Computed values

Compound	Symmetry	Case	Theory	E_f [eV atom⁻¹]	experiment
LaAgO3	R-3c	-	r²SCAN+rVV10	-1.9	-
rhombohedral HgP	R-3m	-	r²SCAN	0.0	-
orthorhombic LaRh	Cmcm	-	r²SCAN	-0.8	formation enthalpy = -113 kJ/mol (298 K, high temperature calorimetry)
orthorhombic Ca2BiFeS5	Pnma	-	r²SCAN+rVV10	-1.3	-
tetragonal Li2Sr3Sn5	P4/mbm	-	r²SCAN	-0.6	-
L12 YPd3	-	-	GGA-PBEsol	-0.9	formation enthalpy = -316 kJ/mol (direct synthesis calorimetry)
monoclinic Zn8Ta7VO28	Cm	spin-paired calculation	r²SCANh	-2.5	-
Pb3GeO5	P21	-	r²SCAN+rVV10	-1.5	-
Sc2SnSb	Cmcm	-	r²SCAN+rVV10	-0.9	-
orthorhombic Ca3Ni2Ga9	Immm	-	r²SCAN+rVV10	-0.5	-
monoclinic BaSeO3	P21/m	-	HSE	-1.9	formation enthalpy = -1041 kJ/mol
trigonal Bi2Mg2Te5	P-3m1	-	vdW-DF-cx	-0.5	-